We ran HSE06 on KDyS₂ (R3̄m, No. 166) (remark: 4f levels left out) and found that its calculated minimum direct energy gap is 4.01 eV and its calculated energy gap including spin-orbit interaction is 3.19 eV.
When Mg₂Ti₃O₈ (P6₃mc, No. 186) is calculated with r2SCAN, the calculated minimum direct energy gap is 3.28 eV.
When CaSe (NaCl structure, Fm-3m) is measured, the band gap is 3.85 eV (2 K, indirect, X-Gamma). When CaSe (NaCl type, Fm-3m) is measured, the smallest direct gap is 4.9 eV (single crystal, 2 K, direct gap at X point). We ran HSE06 on calcium monoselenide (F4̄3m, No. 216) and found that its calculated minimum direct energy gap is 4.22 eV and its calculated energy gap including spin-orbit interaction is 4.03 eV.
We ran HSE06 on K₃SmO₃ (Imma, No. 74) (remark: 4f levels left out) and found that its calculated minimum direct energy gap is 2.59 eV.
When InCrF₆ (R3̄, No. 148) is calculated with HSE06, the calculated minimum direct energy gap is 4.96 eV, the calculated energy gap including spin-orbit interaction is 4.96 eV, the volumetric mass density is 4.12 g cm⁻³ and the energy relative to the most stable decomposition products is -1 meV per atom.
We ran HSE06 on MoO(PO₄) (P4/n, No. 85) and found that its calculated minimum direct energy gap is 2.78 eV.
When Ga₄Sb₂S₉ (P3̄c1, No. 165) is calculated with HSE06, the calculated minimum direct energy gap is 1.10 eV, the volumetric mass density is 4.38 g cm⁻³ and the energy relative to the most stable decomposition products is 233 meV per atom.
When AgSbO3 (Fd-3m) is measured, the optical gap is 2.3 eV (at room temperature, by spectroscopic ellipsometry, on a polished pressed pellet). When ilmenite AgSbO3 (R-3) is calculated with HSE06, the calculated minimum direct energy gap is 1.85 eV.
We ran HSE06 on copper(I) tetracyanoborate (P4̄3m, No. 215) and found that its calculated minimum direct energy gap is 4.93 eV.
We ran HSEsol on Sr3Ga2O6 (R-3) and found that its calculated minimum direct energy gap is 4.46 eV, its calculated energy gap including spin-orbit interaction is 4.44 eV, its volumetric mass density is 4.77 g cm⁻³ and its energy relative to the most stable decomposition products is 47 meV per atom.
We ran HSE06 on Ca₅V₃O₁₃ (P6₃/m, No. 176) and found that its calculated minimum direct energy gap is 3.44 eV.
When Ba2GeP2 (P21/c) is calculated with HSE06, the calculated minimum direct energy gap is 1.18 eV.
We ran r2SCAN+U on SrCu3Sn4O12 (Im-3) and found that its calculated minimum direct energy gap is 2.14 eV and its calculated energy gap including spin-orbit interaction is 2.14 eV.
When ordered Ge₀.₄₃₇₅Si₀.₅₆₂₅ (P1, No. 1) is calculated with HSE06, the calculated minimum direct energy gap is 1.21 eV, the volumetric mass density is 3.72 g cm⁻³ and the energy relative to the most stable decomposition products is 12 meV per atom.
When Cd₃Te₂S (P3m1, No. 156) is calculated with HSE06, the calculated minimum direct energy gap is 0.99 eV.
When ordered Bi₂Te₂.₅Se₀.₅ (R3̄m, No. 166) is calculated with HSE06, the calculated minimum direct energy gap is 0.71 eV.
Measurements on MoSe2 (2H, P63/mmc) find a smallest direct gap of 1.69 eV (single crystal, 77 K, A exciton series limit, E perpendicular to c, exciton absorption series). Measurements on MoSe2 (3-layer polytype, R3m) find an optical gap of 1.51 eV (nanostructure, 2 layers, photoluminescence). Measurements on MoSe2 (P63/mmc) find a density of 6.9 g/cm³. When molybdenum(IV) selenide (R3m, No. 160) is calculated with HSE06+D3, the calculated minimum direct energy gap is 2.11 eV, the calculated energy gap including spin-orbit interaction is 1.11 eV, the volumetric mass density is 7.47 g cm⁻³ and the energy relative to the most stable decomposition products is -239 meV per atom.
We ran HSE06 on CaInO(BO₃) (Pnma, No. 62) and found that its calculated minimum direct energy gap is 4.67 eV.
When CdTe (hexagonal, P63mc) is measured, the optical gap is 1.41 eV (SILAR-grown polycrystalline film, 272 nm thick, grain size about 22 nm). When hexagonal cadmium(II) telluride is calculated with HSE06, the calculated minimum direct energy gap is 1.61 eV.
We ran HSE06 on TlPt₂S₃ (P3̄m1, No. 164) and found that its calculated minimum direct energy gap is 1.59 eV.
When chalcopyrite MgSnAs₂ is calculated with r2SCAN, the calculated minimum direct energy gap is 0.98 eV.
When AlN (P63mc) is measured, the band gap is 6.28 eV (wurtzite, 300 K) and the density is 3.28 g/cm³ (hexagonal). We ran HSE06+D3 on wurtzite aluminium nitride and found that its calculated minimum direct energy gap is 5.83 eV, its volumetric mass density is 3.36 g cm⁻³ and its energy relative to the most stable decomposition products is -1569 meV per atom.
We ran HSE06 on RbMg₄P₃ (R3̄m, No. 166) and found that its calculated minimum direct energy gap is 2.11 eV.
We ran HSE06 on ordered Cd₀.₈Zn₀.₂Se (R3m, No. 160) and found that its calculated minimum direct energy gap is 1.57 eV.
When SrUO2(SeO3)2 (P-1) is calculated with HSE06+D3, the calculated minimum direct energy gap is 3.88 eV, the volumetric mass density is 5.34 g cm⁻³ and the energy relative to the most stable decomposition products is -9 meV per atom.
In the lab, Ga0.75Al0.25N (alloy) shows an optical gap of 4.2 eV (film, nanostructure, 10 K, approximate absorption edge, waveguide layer in GaN quantum dot heterostructure, photoluminescence excitation). In the lab, Ga0.75Al0.25N (alloy, P63mc) shows a band gap of 3.95 eV (film, 106 nm, 300 K, spectroscopic ellipsometry). When ordered Ga₀.₇₅Al₀.₂₅N (Pm, No. 6) is calculated with HSE06, the calculated minimum direct energy gap is 3.73 eV, the calculated energy gap including spin-orbit interaction is 3.73 eV, the volumetric mass density is 5.45 g cm⁻³ and the energy relative to the most stable decomposition products is 4 meV per atom.
We ran HSE06 on SrZn₂O₃ (Cmc2₁, No. 36) and found that its calculated minimum direct energy gap is 3.31 eV, its volumetric mass density is 5.16 g cm⁻³ and its energy relative to the most stable decomposition products is 7 meV per atom.
We ran HSE06 on perovskite barium hafnium sulfide and found that its calculated minimum direct energy gap is 2.04 eV and its calculated energy gap including spin-orbit interaction is 1.93 eV.
When weberite calcium pyroantimonate is calculated with HSE06, the calculated minimum direct energy gap is 4.08 eV.
We ran HSE06 on Cd5Te4S (I-4) and found that its calculated minimum direct energy gap is 1.53 eV.
We ran HSE06 on Rb₂SrSnTe₄ (I4̄2m, No. 121) and found that its calculated minimum direct energy gap is 1.94 eV.
When ordered AlSb₀.₅As₀.₅ (I4̄2d, No. 122) is calculated with HSEsol, the calculated minimum direct energy gap is 1.74 eV, the calculated energy gap including spin-orbit interaction is 1.59 eV, the volumetric mass density is 4.09 g cm⁻³ and the energy relative to the most stable decomposition products is 17 meV per atom.